First-principles data

## TiNb3Al2C2 (P3m1)
derived from ABINIT (r2SCAN) and from the RPA on formation and cohesion (on r2SCAN's orbitals) results
excess of the RPA's formation energy over the functional's: 0.006 eV per atom

## Zn3NaRbO4 (Cm, #8)
DFT (r2SCAN) results
shear modulus: 38 GPa
Young's modulus: 100 GPa

## CdSeO4 (F-43m)
hybrid DFT (HSE06) results
calculated least direct gap: 4.39 eV

## Ba2OBr2 (Ibam, #72)
AMSET (on r2SCAN's bands) results
mobility of electrons in the cell: 9.4 cm²/(V s)
mobility of holes in the cell: 0.6 cm²/(V s)

## Li2W2O7 (P-1)
DFT (r2SCAN) results
volume: 12.4 Å³/atom
expt.: volume 12.26 Å³/atom (diffraction)

## MnSc6As2 (P-62m, #189)
DFT (r2SCAN) results
shear modulus: 49 GPa
Young's modulus: 122 GPa

## Cd3Ni (P4_2/mnm, #136)
DFT (r2SCAN) results
shear modulus: 26 GPa
Young's modulus: 70 GPa

## (1 1 1)-oriented Fe6Ge5 surface (C2/m, #12)
DFT (r2SCAN) results
surface energy: 1.12 J/m2

## Ca(SH)2 (P-3m1)
the RPA on formation and cohesion (on r2SCAN's orbitals) results
formation energy by the RPA: -1.04 eV per atom
cohesive energy by the RPA: 3.38 eV per atom

## orthorhombic ZrSrO3 (Pnma, #62)
DFT (r2SCAN) results
volume: 13.9 Å³/atom
expt.: volume 13.79 Å³/atom (diffraction)

## C14 Zn2Ti (P6_3/mmc, #194)
DFT (r2SCAN) results
density: 6.70 g/cm³
energy above competing phases: -53 meV/atom
cohesive energy: 2.83 eV/atom
states at Fermi level: 0.47 per eV per atom

## CoGa2Al6 (P-62m)
DFT (r2SCAN) results
volume: 15.6 Å³/atom

## Si2(CN2)N2 (Aea2)
r2SCAN+rVV10 results
volume: 13.1 Å³/atom

## CdAsP (C2, #5)
r2SCAN+rVV10 results
density: 5.17 g/cm³
energy above competing phases: 15 meV/atom
cohesive energy: 2.79 eV/atom

## NiVO4 (C2/m)
hybrid DFT (HSE06) results
calculated least direct gap: 2.08 eV
density: 4.33 g/cm³
energy above competing phases: 165 meV/atom

## Be2SiC2 (P-4m2, #115)
DFT (r2SCAN) results
calculated band gap: 1.09 eV

## Ti4SiN3 (P63/mmc)
DFT (r2SCAN) results
shear modulus: 151 GPa
Young's modulus: 371 GPa

## NiTiTeO6 (P42nm)
DFT (r2SCAN) results
volume: 10.7 Å³/atom

## Ga4GeS4 (Pa-3, #205)
DFT (r2SCAN) results
formation energy: -0.68 eV/atom

## Sc3S2 (R-3m, #166)
DFT (r2SCAN) results
density: 3.35 g/cm³
energy above competing phases: 68 meV/atom
cohesive energy: 5.23 eV/atom
states at Fermi level: 0.54 per eV per atom

## Nb3P (I-4)
DFT (r2SCAN) results
bulk modulus: 205 GPa

## (4-3-11)-oriented Co3Mn4 surface (R-3, #148)
DFT (r2SCAN) results
surface energy: 2.57 J/m2

## (1 0 1)-oriented CuAl2-type Sn2Fe surface
DFT (r2SCAN) results
surface energy: 0.75 J/m2

## NiCu2SiO5 (C2/m, #12)
r2SCAN+U results
largest atomic moment: 1.71 μB
magnetisation: 0.00 T
lead of parallel spins over the best other order: -5.6 meV per magnetic atom

## FeLi2F5 (C2/c, #15)
spin-polarised G0W0 from HSE06 (with PBEsol+U's spin-orbit coupling added) results
splitting of the conduction edge between the spins by G0W0 from HSE06 with spin-orbit coupling: 0.00 eV
band gap by G0W0 from HSE06 with spin-orbit coupling: 8.03 eV
margin from the conduction edge up to the lowest empty d level by G0W0 from HSE06 with spin-orbit coupling: 0.00 eV

## Ca3NBr3 (P2_1/m, #11)
r2SCAN+rVV10 results
shear modulus: 25 GPa
Young's modulus: 60 GPa

## LiSiB (F-43m, #216)
AFQMC on cohesion (against r2SCAN) results
correction by AFQMC to the cohesive energy: -0.03 eV per atom

## Co3ScSiC (P6/mmm, #191)
DFT (r2SCAN) results
volume: 11.0 Å³/atom

## Hf5Ge3 (P6_3/mcm, #193)
DFT (PBEsol) results
volume: 18.6 Å³/atom

## (01-13)-oriented Si3Te2S surface (P-3m1, #164)
r2SCAN+rVV10 results
remark: perhaps lowered by a distortion
surface energy: 0.23 J/m2

## Bi2O2(SO3) (P1)
hybrid DFT (HSE06) results
calculated band gap: 3.22 eV

## CuBa2O2Cl (R-3m, #166)
r2SCAN+rVV10 results
volume: 24.6 Å³/atom
expt.: volume 24.99 Å³/atom (diffraction)